Simulation summary

When Sn5GeN8 (space group Pm) is calculated with PBE (remark: doubtful: it includes the strain energy of another functional's geometry), the enthalpy of formation is 0.3 eV/atom.

We ran PET-OMat-S (machine-learned potential) on GaAl5PAs5 (space group Pm) and found that its enthalpy of formation is -0.5 eV/atom.

When ZrS2 (space group Pca21) is calculated with PBEsol, the enthalpy of formation is -1.6 eV/atom. In the lab, ZrS2 (hexagonal, P-3m1) shows a formation enthalpy of -577.4 kJ/mol (298 K).

We ran PBEsol on FeTeS (space group Pmn21) and found that its enthalpy of formation is -0.4 eV/atom.

We ran PBE on orthorhombic FeB (space group Pnma) (remark: doubtful: it includes the strain energy of another functional's geometry) and found that its enthalpy of formation is -0.3 eV/atom. When it is measured, the formation enthalpy is -71.2 kJ/mol (powder, 298 K).

When hexagonal NbTaCN (space group P-6) is calculated with r²SCAN, the enthalpy of formation is -0.8 eV/atom.

When an isolated sheet of rhombohedral PbPTe3 (space group R-3) (1 monolayer) is calculated with rev-vdW-DF2, the enthalpy of formation is 0.0 eV/atom.

We ran LDA on Mn3Pt (space group P63/mmc) and found that its enthalpy of formation is -0.3 eV/atom.